Simulation summary

Task: estimate the PBEsol result for LaMgZn2Al2 (P-3m1).
Answer: elastic constant C33 100.3 GPa, elastic constant C44 32.88 GPa, Drude plasma energy (mean over directions) 4.240 eV, Drude plasma energy (in the basal plane) 4.019 eV, Drude plasma energy (along c) 4.652 eV and resistivity times mean free path, ρλ (mean over directions) 15.41 10⁻¹⁶ Ω m²

Task: estimate the r2SCAN result for CoRuAu2 (I-4m2, No. 119) (using the RuRhAu2 cell parameters).
Answer: mean distance to the nearest neighbour 2.794 Å and mean distance from the Co site to its 12 nearest neighbours 2.794 Å

Task: estimate the r2SCAN result for RbKO2 (C2/c, No. 15) (+2.25% uniaxial deformation along [001], cell otherwise fixed).
Answer: lowest optical phonon at the zone centre (negative if imaginary) 65.50 cm⁻¹

Task: estimate the PBEsol result for Mn2CdHgS3Se (Pm, No. 6) (remark: not the ground state).
Answer: shear modulus (Hill average) 15.14 GPa, Young's modulus (Hill average) 41.95 GPa, largest spin moment on one atom 4.211 μB, Poisson's ratio (Hill average) 0.385, longitudinal speed of sound in a polycrystal 3.932 km/s and transverse speed of sound in a polycrystal 1.698 km/s

Q: What does PBEsol give for ferroelectric NaNO2?
A: The volume is 13.4 Å³ per atom.
In the lab, NaNO2 (Imm2) shows a volume of 13.83 Å³/atom (diffraction).

Task: estimate the r2SCAN result for KAgC2 (P4/mmm, No. 123) ((110)-plane biaxial strain: -2.25%, cell clamped out of plane).
Answer: theoretical smallest direct gap 2.643 eV

Task: estimate the PET-OMAD-S (machine-learned potential) result for SiGe9 (I-4m2, No. 119) (uniaxial [110] strain of -1.6%) (remark: without LO-TO splitting).
Answer: highest zone-center phonon frequency 383 cm⁻¹

Q: What does r2SCAN+SOC give for NaBaZr2O6 (P4/mmm, No. 123) (using the NaBaNb2O6 cell parameters)?
A: The density of states within about 0.2 eV of the Fermi level is 0.652 states/eV per atom.

Q: What does r2SCAN give for TaRuN2 (Pmm2, No. 25)?
A: The formation energy is -0.41 eV per atom.

Q: What does r2SCAN give for CaGe4O9 (C2, No. 5) ((010) plane strained biaxially by -1%)?
A: The energy relative to the unstrained cell is 1.836 meV/atom and the mean in-plane stress, positive in tension is -2.432 GPa.

Task: estimate the MACE-MPA-0 (machine-learned potential) result for Ag2Cu2TiS4 (I-42m) (remark: without LO-TO splitting).
Answer: highest zone-center phonon frequency 381 cm⁻¹

Task: estimate the SevenNet-0 (machine-learned potential) result for Si4GeSn3 (Cmm2, No. 35).
Answer: lowest optical phonon at the zone centre (negative if imaginary) 58.32 cm⁻¹

Task: estimate the r2SCAN result for β-AgAlO2 ((001) plane strained biaxially by -3.6%).
Answer: static dielectric constant 8.5

Q: What does PET-OMat-S (machine-learned potential) give for Ag2In2Se3S (Pm, No. 6)?
A: The transverse speed of sound in a polycrystal is 1.522 km/s and the elastic Debye temperature is 167.3 K.

Q: What does HSE12 give for Ag3PdNi (P2/m) (at 16 GPa) (remark: doubtful)?
A: The spin polarisation near the Fermi level is -2.26 % and the largest spin moment on one atom is 1.055 μB.

Task: estimate the MACE-MPA-0 (machine-learned potential) result for Mg3Pt6Co2Ni (C2/m, No. 12).
Answer: transverse speed of sound in a polycrystal 2.345 km/s and elastic Debye temperature 319.8 K